Calculated properties

r²SCAN run on tetragonal Pt5AgSi (#123) finished: incompressibility = 218 GPa
r²SCAN run on monoclinic CoAsP (#14) finished: incompressibility = 158 GPa
r²SCAN run on Fe3Pd13 (Amm2) finished: incompressibility = 182 GPa
r²SCAN run on rhombohedral Sc2Pt6B (#166) finished: incompressibility = 213 GPa
r2SCAN+U run on monoclinic LiCrGe2O6 (#15) finished: incompressibility = 117 GPa
r²SCAN run on hilgardite-1A (Ca2B5O9Cl·H2O) (#1) finished: incompressibility = 88 GPa
r²SCAN run on hexagonal Mn4SnSb3 (#187) finished: incompressibility = 55 GPa
r²SCAN run on rhombohedral La2NF (#166) finished: incompressibility = 90 GPa
r²SCAN run on orthorhombic BaCoF4 (#36) finished: incompressibility = 61 GPa
r²SCAN run on rhombohedral SmAu3Al7 (#167) finished: incompressibility = 112 GPa
r2SCAN+U run on monoclinic LiNi3AlO5 (#8) finished: incompressibility = 189 GPa
r²SCAN run on orthorhombic Fe4Ni5Zn (#47) finished: incompressibility = 188 GPa
r²SCAN run on orthorhombic Mn11Ge8 (#62) finished: incompressibility = 80 GPa
r²SCAN run on pyrochlore Y2Ti2O7 finished: incompressibility = 204 GPa [expt.: bulk modulus = 170.7 GPa (single crystal, resonant ultrasound spectroscopy)]
r²SCAN run on Zr2CdZn2 (I4/mmm) finished: incompressibility = 95 GPa
r²SCAN run on monoclinic Zr2S3 (#12) finished: incompressibility = 84 GPa
r²SCAN run on thortveitite (Sc2Si2O7) finished: incompressibility = 173 GPa
r2SCAN+U run on orthorhombic LiFeO2 (#33) finished: incompressibility = 88 GPa [expt.: LiFeO2 (disordered rock salt, Fm-3m): bulk modulus = 152.8 GPa (300 K, synchrotron powder XRD)]
r²SCAN run on rhombohedral Ba3Bi2O8 (#166) finished: incompressibility = 67 GPa
r²SCAN run on CuRh2O4 (I41/amd) finished: incompressibility = 176 GPa
r2SCAN+U run on Ni2FeO2(BO3) (Pbam) finished: incompressibility = 191 GPa
r2SCAN+U run on tetragonal SrMoO4 finished: incompressibility = 73 GPa [expt.: bulk modulus = 72.6 GPa (adiabatic, Hill average from single-crystal elastic constants, ultrasonic pulse)]
r2SCAN+rVV10 run on MgCd3Te4 (Amm2) finished: incompressibility = 42 GPa
r²SCAN run on orthorhombic MoCoB (#62) finished: incompressibility = 329 GPa